Calculated properties

| crystal | space group | system | method | result | lab value |
|---|---|---|---|---|---|
| RbNaGa$_{2}$H$_{4}$ | P2$_{1}$/m, No. 11 | - | an optimally tuned hybrid (PBE-based, with a spin-orbit correction) | computed excess of the least direct gap over the band gap, by the optimally tuned hybrid 0.00 eV | - |
| SO2 | Aea2 | - | rev-vdW-DF2 | energy of formation -1.08 eV per atom | - |
| VMn$_{2}$B$_{2}$C | Cmmm, No. 65 | - | DFT-PBE | largest atomic moment 1.18 μB; magnetisation 0.00 T; size of the spin polarisation at Fermi level 0.0 %; lead of parallel spins over the best other order -10 meV per magnetic atom | - |
| Hf$_{2}$OSe$_{3}$ | P2$_{1}$/m, No. 11 | - | DFT-HSE06 | computed band gap 1.23 eV | - |
| barium arsenate | R-3m, No. 166 | face: (0 0 1) | PET-OMat, on slabs that it relaxed and DFT didn't | mean surface energy of the equilibrium shape, from slabs that a learned potential alone relaxed 0.47 J/m²; share of the equilibrium shape on its main form of face, from slabs that a learned potential alone relaxed 44 %; flatness of the equilibrium shape, from slabs that a learned potential alone relaxed 1.54; elongation of the equilibrium shape, from slabs that a learned potential alone relaxed 1; sphericity of the equilibrium shape, from slabs that a learned potential alone relaxed 0.87; share of the equilibrium shape on {001}, from slabs that a learned potential alone relaxed 32 % | - |
| Ba5W2O11 | P1 | - | DFT-r2SCAN | net moment 0.00 μB per atom | - |
| aluminum oxide | C2/m, No. 12 | - | r2SCAN+U | computed band gap 4.89 eV | Al2O3 (R-3c): band gap 8.8 eV |
| La$_{2}$Ga$_{3}$Si | P6/mmm, No. 191 | - | DFT-r2SCAN | energy of formation -0.83 eV per atom | - |
| chalcopyrite copper gallium diselenide | - | - | r2SCAN+rVV10 | net moment 0.00 μB per atom | - |
| CuNiO(SO$_{4}$) | C2/c, No. 15 | - | r2SCAN+U | net moment 0.00 μB per atom | - |
| Na2CuSb | Cmcm | - | HSEsol | computed band gap 1.00 eV | - |
| LaGdPb | P63/mmc | - | DFT-r2SCAN | volume 32.0 Å³ per atom | - |